Simulation summary

[DFT-PBE] cubic strontium hafnate in Pm3̄m, No. 221: calculated density = 7.358 g/cm³, mean nearest-neighbor separation = 2.241 Å, cell length a = 4.139 Å, mean bond length between the Sr site and its 12 nearest neighbours = 2.926 Å; vs measured: a = 4.08 Å (E2_1 (perovskite type), listed as cubic, diffraction); SrHfO3 (orthorhombic perovskite, Pnma): density = 7.6 g/cm³
[DFT-r2SCAN] bismuth chromite in R32, No. 155: E_f = -1.64 eV/atom
[DFT-PBE] mercury indium gallium telluride (HgInGaTe₄) in I4̄, No. 82, +2.25% biaxial strain in the (001) plane, other dimensions held (remark: without LO-TO splitting): maximum zone-center phonon frequency (no LO-TO splitting) = 188 cm⁻¹
[DFT-PBEsol] half-Heusler LuNiSb in F4̄3m, No. 216, +1.2% biaxial strain in the (111) plane (remark: doubtful: the gap is so narrow that the bands may be crossed or inverted): calculated band gap = 0.09 eV
[MACE-MPA-0 (machine-learned potential)] lithium manganese chloride (Li₂MnCl₄) in Fmmm, No. 69: E_f = -1.59 eV/atom
[DFT-r2SCAN] cubic trivanadium silicide, at 4 GPa (remark: without LO-TO splitting): maximum zone-center phonon frequency (no LO-TO splitting) = 363 cm⁻¹
[LAK] SnSiO4 in P-6m2, on the lattice of GeSiO4: calculated min. direct gap = 4.516 eV
[DFT-r2SCAN] Cd4S3Se in Pm: calculated min. direct gap = 1.415 eV
[DFT (LDA)] ScGe2SbS5 in P3m1: conduction-band effective mass = 0.78 m_e
[HSE06@PBE] h-boron nitride in P6₃/mmc, No. 194, +0.8% uniaxial strain along [1-100]: calculated min. direct gap = 4.781 eV; vs measured: BN (hexagonal (h-BN), P63/mmc): smallest direct gap = 6.45 eV (film, doped, 300 K, photocurrent excitation spectroscopy)
[DFT-r2SCAN] MnP-type nickel monosilicide, -0.5% biaxial strain in the (001) plane: d_max from Ni to its first coordination shell = 2.689 Å, strain perpendicular to the (001) plane = 0.432 %
[HSE06@PBE] Na₂TaSbO₆ in R3̄, No. 148, at 9 GPa: calculated min. direct gap = 5.156 eV